Simulation summary

In4Se5S in Cm, +2.4% uniaxial strain along [010] | HSE06+D3(BJ) | calculated Eg^dir: 1.057 eV | strain energy: 3.844 meV per atom | applied uniaxial stress (σ > 0 for tension): 2.090 GPa
monoclinic LaBiO2Se in P21/m | hybrid DFT (HSE06) | calculated Eg^dir: 3.421 eV
Ag2Sc2S3Se in C2, -1% biaxial strain in the (001) plane | DFT (LDA) | calculated Eg^dir: 1.970 eV
hexagonal NaLiSe2 in P-6m2 | HISS (remark: doubtful) | calculated Eg^dir: 1.681 eV
rhombohedral ScInN2 in R-3m, +2.4% (0001) biaxial strain, out-of-plane dimension fixed | optB86b-vdW | calculated Eg^dir: 1.989 eV
Cs4TlI4Cl in I4, +1.6% uniaxial strain along [100], other dimensions held | DFT (LDA) | calculated Eg^dir: 3.576 eV
InGaSe2I2 in Cm, +1.5% biaxial strain in the (010) plane | HISS | calculated Eg^dir: 2.466 eV
Mg3BN3 in P4/mmm, +1.5% biaxial strain in the (001) plane | DFT (PBEsol) (remark: doubtful: the gap is so narrow that the bands may be crossed or inverted) | calculated Eg^dir: 0.276 eV
hexagonal disodium disulfide (NaS) in P-6m2 | DD-RSH-CAM | calculated Eg^dir: 3.660 eV
ZnP2 in Pna21 | HSEsol+SOC | calculated Eg^dir: 2.492 eV | isotropic shear modulus μ (Hill approximation): 47.67 GPa | modulus of elasticity (Hill average): 119.4 GPa | νH: 0.252 | longitudinal wave velocity of the polycrystalline aggregate: 6.297 km/s | isotropic aggregate VS: 3.624 km/s [experiment: ZnP2 (P41212): shear modulus = 39.3 GPa (single crystal, ultrasonic velocities); ZnP2 (P43212): smallest direct gap = 2.46 eV (at an unstated temperature)]
trigonal KMgPCl6 in P312 | vdW-DF3-opt1 | calculated Eg^dir: 3.115 eV
orthorhombic YBi3O4Se2 in Amm2 | hybrid DFT (HSE06) | calculated Eg^dir: 2.583 eV
tetragonal magnesium selenate (MgSeO4) in I-4 | DFT (PBEsol) | calculated Eg^dir: 4.077 eV
trigonal W3MoSe2Te6 in P3m1, under uniaxial strain of -1.2% in the [1-100] direction | hybrid DFT (HSE06) | calculated Eg^dir: 0.651 eV
monoclinic NaLi3Sr2S4 in Cm, in the unit cell of NaLi3Sr2Se4 | DFT (PBEsol) | calculated Eg^dir: 2.992 eV
tetragonal Ba2ZnTe2F2 in P-4m2, shear strain of +3.38% between the [001] and [100] directions | DFT (r2SCAN) | calculated Eg^dir: 1.951 eV
monoclinic SiGe in P21, under uniaxial strain of -3% in the [100] direction | hybrid DFT (HSE06) | calculated Eg^dir: 1.384 eV
orthorhombic GaAl2N3 in Immm, +1.5% (010) biaxial strain, out-of-plane dimension fixed | GW (G0W0@r²SCAN) | calculated Eg^dir: 4.139 eV [experiment: GaAl2N3 (alloy, P63mc): band gap = 4.87 eV (film, optical transmittance and reflectance)]
rhombohedral Pb5Se4Te in R-3m | DFT (LDA) (remark: doubtful: the gap is so narrow that the bands may be crossed or inverted) | calculated Eg^dir: 0.138 eV
tetragonal B4P2AsSb in P-4m2, ε = -4.5% along [001], all other strain components zero | DFT (PBEsol) | calculated Eg^dir: 0.441 eV
cubic TaPtAl in F-43m, under uniaxial strain of -1.2% in the [110] direction | hybrid DFT (HSE06) | calculated Eg^dir: 1.037 eV
kesterite-type Ag2ZnGeS4, in the unit cell of Ag2ZnSiS4 | DFT (r2SCAN) | calculated Eg^dir: 1.547 eV [experiment: unstrained Ag2ZnGeS4 (tetragonal, I-42m): band gap = 2.5 eV]
rhombohedral In2ScAl2N5 in R3m | DSH | calculated Eg^dir: 2.551 eV
tetragonal copper selenophosphate (Cu3PSe4) in I-42m | SCAN | calculated Eg^dir: 0.262 eV [experiment: Cu3PSe4 (Pmn21): band gap = 1.4 eV (powder, 295 K, diffuse reflectance)]